{"compound": "Pd3Ni7", "space_group": "P-6m2", "method": "HISS", "density of states N(E) averaged over approximately E_F ± 0.4 eV [states/eV per atom]": 0.297, "spin polarization P close to the Fermi level [%]": -33.45, "largest local spin magnetic moment μ_spin [Bohr magnetons]": 1.280}
{"compound": "Nb3MoRu", "space_group": "C2/c", "system": "W substituting for Mo, 1 in 6", "method": "HSEsol", "density of states N(E) averaged over approximately E_F ± 0.4 eV [states/eV per atom]": 0.336}
{"compound": "MoSn2", "space_group": "I4/mcm, no. 140", "system": "Ge incorporated on the Sn sublattice (Ge_{Sn}), 1 in 16", "method": "rSCAN", "density of states N(E) averaged over approximately E_F ± 0.4 eV [states/eV per atom]": 0.442}
{"compound": "Sr3MgAl8", "space_group": "R3m, no. 160", "system": "Tl incorporated on the Al sublattice (Tl_{Al}) (site 2 of 4), 1 in 32", "method": "r2SCAN+D3(BJ)+SOC", "density of states N(E) averaged over approximately E_F ± 0.4 eV [states/eV per atom]": 0.503}
{"compound": "Zr3V3C", "space_group": "Fd-3m, no. 227", "system": "Mo incorporated on the vanadium sublattice (Mo_{V}) (site 1 of 2), 1 in 12", "method": "PBEsol", "density of states N(E) averaged over approximately E_F ± 0.4 eV [states/eV per atom]": 1.125}
{"compound": "CuIn5", "space_group": "I4/mcm, no. 140", "system": "Au incorporated on the Cu sublattice (Au_{Cu}), 1 in 4", "method": "HSEsol", "density of states N(E) averaged over approximately E_F ± 0.4 eV [states/eV per atom]": 0.327}
{"compound": "rock-salt ScSe", "space_group": "Fm-3m", "method": "HISS", "density of states N(E) averaged over approximately E_F ± 0.4 eV [states/eV per atom]": 0.476}
{"compound": "Ta4AuC3", "space_group": "P63/mmc", "method": "HSE06", "density of states N(E) averaged over approximately E_F ± 0.4 eV [states/eV per atom]": 0.325}
{"compound": "Rh5Sn3", "space_group": "Cmmm", "system": "Pt substituting for Rh (next to 6 Rh and 6 Sn), 1 in 20", "method": "r2SCAN+SOC", "density of states N(E) averaged over approximately E_F ± 0.4 eV [states/eV per atom]": 0.473}
{"compound": "NpP", "space_group": "Pm-3m, no. 221", "method": "AM05", "density of states N(E) averaged over approximately E_F ± 0.4 eV [states/eV per atom]": 2.355, "spin polarization P close to the Fermi level [%]": 84.18, "largest local spin magnetic moment μ_spin [Bohr magnetons]": 3.614, "experiment": "NpP (Fm-3m): ordered moment = 2.2 μB (for Np)"}
{"compound": "Ge2Te3", "system": "two-dimensional structure", "method": "HSE06", "density of states N(E) averaged over approximately E_F ± 0.4 eV [states/eV per atom]": 0.340}
{"compound": "MgTiRh4Zn2", "space_group": "P4/mmm, no. 123", "method": "WC", "density of states N(E) averaged over approximately E_F ± 0.4 eV [states/eV per atom]": 0.434}
{"compound": "SnSi8C", "space_group": "Cm, no. 8", "method": "r²SCAN", "density of states N(E) averaged over approximately E_F ± 0.4 eV [states/eV per atom]": 0.116}
{"compound": "Sr4Au2N", "space_group": "I4/mmm, no. 139", "system": "neutral N monovacancy (V_{N}), 35-atom cell", "method": "PBEsol", "density of states N(E) averaged over approximately E_F ± 0.4 eV [states/eV per atom]": 0.523}
{"compound": "Ti5TaIr2", "space_group": "P-4m2, no. 115", "system": "Ni incorporated on the Ir sublattice (Ni_{Ir}), 1 in 8", "method": "PBEsol", "density of states N(E) averaged over approximately E_F ± 0.4 eV [states/eV per atom]": 1.161}
{"compound": "Ga5As3Te3", "space_group": "Pmm2, no. 25", "method": "PBEsol+D3(BJ)", "density of states N(E) averaged over approximately E_F ± 0.4 eV [states/eV per atom]": 0.080}
{"compound": "B8 AlP", "method": "vdW-DF3-opt1", "density of states N(E) averaged over approximately E_F ± 0.4 eV [states/eV per atom]": 0.184}
{"compound": "La5InAl4", "space_group": "P4/mmm", "system": "Zn substituting for Al (site 2 of 2), 1 in 16", "method": "PBEsol", "density of states N(E) averaged over approximately E_F ± 0.4 eV [states/eV per atom]": 0.633}
{"compound": "V2AgGa", "space_group": "P21/m, no. 11", "method": "vdW-DF2", "density of states N(E) averaged over approximately E_F ± 0.4 eV [states/eV per atom]": 0.916}
{"compound": "WFePd6", "space_group": "P4/mmm", "system": "Cu substituting for Fe, 1 in 4", "method": "HSEsol", "remark": "doubtful: the cells may be in different spin or electronic states, so their differences needn't come from the stated change", "density of states N(E) averaged over approximately E_F ± 0.4 eV [states/eV per atom]": 0.282, "spin polarization P close to the Fermi level [%]": 7.82}
{"compound": "MoCu3RuNi3", "space_group": "Pmm2, no. 25", "method": "r2SCAN+rVV10", "density of states N(E) averaged over approximately E_F ± 0.4 eV [states/eV per atom]": 1.072, "energy of mixing ΔE_mix (reference states: MoRu4Ni3 and MoCu4Ni3, both in space group Pmm2) [meV atom⁻¹]": 75.92}
{"compound": "TaNbC", "space_group": "P3m1, no. 156", "method": "MVS", "density of states N(E) averaged over approximately E_F ± 0.4 eV [states/eV per atom]": 0.270}
{"compound": "AgCu4Al3", "space_group": "Pmma", "system": "Pb substituting for Ag, 1 in 4", "method": "PBEsol", "density of states N(E) averaged over approximately E_F ± 0.4 eV [states/eV per atom]": 0.238}
{"compound": "L1₁-ordered PtCu", "system": "Sn incorporated on the Pt sublattice (Sn_{Pt}), 1 in 16", "method": "PBEsol", "density of states N(E) averaged over approximately E_F ± 0.4 eV [states/eV per atom]": 0.507}